Computed values

1. Fe2CaSrO5 [P212121, orthorhombic]: DFT-r2SCAN mean atomic volume 12.9 Å³ per atom
2. Al8Ti28C21 [P-3, trigonal]: DFT (LDA) mean atomic volume 11.5 Å³ per atom
3. Bi2Nb2O [I4/mmm, tetragonal]: r2SCAN+rVV10 mean atomic volume 23.5 Å³ per atom
4. MoNaO3 [Pnma, orthorhombic]: DFT-r2SCAN mean atomic volume 11.3 Å³ per atom
5. Nd2Ge3O9 [P-1, triclinic]: DFT-r2SCAN mean atomic volume 12.1 Å³ per atom
6. Ta5Ti2Ge2C6 [P-3m1, trigonal]: DFT-r2SCAN mean atomic volume 12.1 Å³ per atom
7. layered trirutile MoNbLiO6: r2SCAN+rVV10 mean atomic volume 11.1 Å³ per atom
8. BaSrSi3O8 [P21/c]: DFT-r2SCAN mean atomic volume 15.0 Å³ per atom
9. Nb3LaO9 [Pna21, orthorhombic]: DFT-PBEsol mean atomic volume 13.9 Å³ per atom
10. CuSc23Se24S24 [P1]: DFT-r2SCAN mean atomic volume 21.6 Å³ per atom
11. ZrSc2Ag2O6 [C2/m, monoclinic]: DFT-r2SCAN mean atomic volume 15.2 Å³ per atom
12. K2C2O4·H2O [C2/c]: r2SCAN+rVV10 mean atomic volume 12.2 Å³ per atom
13. SrGeO3 [Ia-3, cubic]: DFT-PBEsol mean atomic volume 13.2 Å³ per atom; vs expt.: SrGeO3 (C2/c): volume 15.91 Å³/atom (293 K, diffraction)
14. V2Tl3RbO7 [P3m1, trigonal]: DFT-r2SCAN mean atomic volume 18.7 Å³ per atom
15. AlGa15Ca8O32 [Pm, monoclinic]: DFT-r2SCAN mean atomic volume 10.2 Å³ per atom
16. FeAsO4 [Pnma, orthorhombic]: r2SCAN+U mean atomic volume 12.4 Å³ per atom; vs expt.: FeAsO4 (P21/c): volume 12.36 Å³/atom (diffraction)
17. SnBa3Ge3Se [C2/m, monoclinic]: DFT-r2SCAN mean atomic volume 32.6 Å³ per atom
18. Mg4CsB3N6 [Immm, orthorhombic]: DFT-r2SCAN mean atomic volume 14.9 Å³ per atom
19. Th2RbP3 [P-3m1, trigonal]: HSEsol mean atomic volume 28.9 Å³ per atom
20. IrPdO4 [P2/m, monoclinic]: DFT-r2SCAN mean atomic volume 10.7 Å³ per atom
21. CsHf12In3Bi3 [R-3m]: r2SCAN+rVV10 mean atomic volume 24.8 Å³ per atom
22. ordered In1.5Ga0.5O3 [R-3, rhombohedral]: DFT-r2SCAN mean atomic volume 12.2 Å³ per atom
23. TiLaSbO6 [P2/m, monoclinic]: DFT-r2SCAN mean atomic volume 13.6 Å³ per atom
24. Pt11Ge6 [P-4m2, tetragonal]: DFT-PBEsol mean atomic volume 17.0 Å³ per atom